First-principles data

When Hg2GeTe4 (I-42m) is calculated with rev-vdW-DF2 (remark: doubtful: the gap is so narrow that the bands may be inverted), the hole conductivity effective mass (directional harmonic mean) is 0.088 m0. In the lab, Hg2GeTe4 (I-4) shows a hole mass of 0.21 m_e (polycrystal, 323 K, density-of-states mass from Seebeck and Hall data).
When Mn2GeSe4 (I-42m) is calculated with r2SCAN (remark: doubtful: it relaxed to a cell whose proportions differ from the given one's by over 8%), the hole conductivity effective mass (directional harmonic mean) is 1.908 m0, the Voigt–Reuss–Hill shear modulus is 13.40 GPa, the Young's modulus (Voigt–Reuss–Hill average) is 35.17 GPa, the maximum site-projected spin moment is 4.350 Bohr magnetons and the Poisson's ratio ν_H in the Hill approximation is 0.313.
We ran PBEsol on monoclinic B2Si3GeP2 (C2, #5) and found that its hole conductivity effective mass (directional harmonic mean) is 0.276 m0, its Voigt–Reuss–Hill shear modulus is 92.14 GPa, its Young's modulus (Voigt–Reuss–Hill average) is 219.8 GPa, its highest phonon frequency at q = 0 for the cell used in the calculation is 758.7 cm^-1, its BSi2P–BGe2P mixing energy (I-42d endmembers as reference) is 1.494 meV atom⁻¹ and its Poisson's ratio ν_H in the Hill approximation is 0.193.
When CsMgCuSe2 (Cmme) is calculated with HLE16 (remark: doubtful), the hole conductivity effective mass (directional harmonic mean) is 2.007 m0.
We ran r2SCAN on orthorhombic Cu2SOH2 (Pmn21, #31) (remark: doubtful) and found that its hole conductivity effective mass (directional harmonic mean) is 1.051 m0.
When Sr2AgO2I (R-3m) is calculated with EV93 (remark: doubtful), the hole conductivity effective mass (directional harmonic mean) is 5.928 m0.
We ran r2SCAN on MgN6 (Fddd) (remark: doubtful) and found that its hole conductivity effective mass (directional harmonic mean) is 3.580 m0.
When Ca2SiO4 (P21/m) is calculated with r²SCAN+D3(BJ)-ATM (remark: doubtful), the hole conductivity effective mass (directional harmonic mean) is 2.911 m0.
When trigonal InAl5As3Sb3 (P3m1, #156) is calculated with TASK, the hole conductivity effective mass (directional harmonic mean) is 0.278 m0.
We ran MN15-L on tetragonal Mg4CdS5 (I-4m2, #119) (remark: doubtful) and found that its hole conductivity effective mass (directional harmonic mean) is 0.934 m0.
We ran r2SCAN on tetragonal In2S2Te (I41md, #109) and found that its hole conductivity effective mass (directional harmonic mean) is 2.206 m0, its Voigt–Reuss–Hill shear modulus is 12.48 GPa, its Young's modulus (Voigt–Reuss–Hill average) is 30.62 GPa, its C11 is 39.14 GPa and its C12 is 7.75 GPa.
We ran PBEsol on orthorhombic Li2SrGeSe2S2 (Fmm2, #42) and found that its hole conductivity effective mass (directional harmonic mean) is 0.679 m0, its Voigt–Reuss–Hill shear modulus is 21.51 GPa, its Young's modulus (Voigt–Reuss–Hill average) is 54.49 GPa, its Poisson's ratio ν_H in the Hill approximation is 0.267 and its longitudinal sound velocity v_l (polycrystalline) is 4.232 km/s.